We ran SevenNet-0 (machine-learned potential) on BeIn2SiN4 (I-42m) and found that its formation energy is -0.4 eV per atom. We ran r2SCAN meta-GGA on CuRh3Al4 (Im-3m) and found that its formation energy is -0.9 eV per atom. When Zn2GeO4 (I-42m) is calculated with PBEsol+D3(BJ), the calculated band gap is 2.0 eV. Experimentally, Zn2GeO4 (R-3) has a band gap of 4.68 eV. When BaAuSn3 (I4mm) is calculated with HISS, the volume is 28 Å³ per atom. Experiment gives BaAuSn3 (I4mm) a volume of 27.75 Å³/atom (293 K, diffraction). When MgCdNb2S7 (C2) is calculated with PET-OMat-S (machine-learned potential), the highest zone-centre vibration of the computed cell is 424.9 cm⁻¹. We ran HSE06 hybrid DFT on Hf5Zn (P4/mmm) and found that its calculated band gap is 0.0 eV. When PdAl3 (P21/m) is calculated with HISS, the calculated band gap is 0.0 eV. When ZrTi2HfO8 (Cmmm) (on the lattice of ZrTi2GeO8) is calculated with PBEsol0, the calculated smallest direct gap is 4.848 eV. When ZrAgGa2 (P4/mmm) is calculated with HSE06 hybrid DFT (remark: doubtful: it includes the strain energy of another functional's geometry), the formation energy is -0.4 eV per atom. We ran HSE06+BSE on Mg3ZnO4 (Pmmm) and found that its refractive index at 589 nm with excitons is 1.917. When Ca2YS3 (P-3m1) ([0001] axis strained uniaxially by -3%) is calculated with HSE06 hybrid DFT, the volume is 22 Å³ per atom. We ran SG4 on IrPtSn4 (P4/mmm) (+1.6% isotropic strain within the (001) plane) and found that its lowest optical phonon at the zone centre (negative if imaginary) is 85.05 cm⁻¹.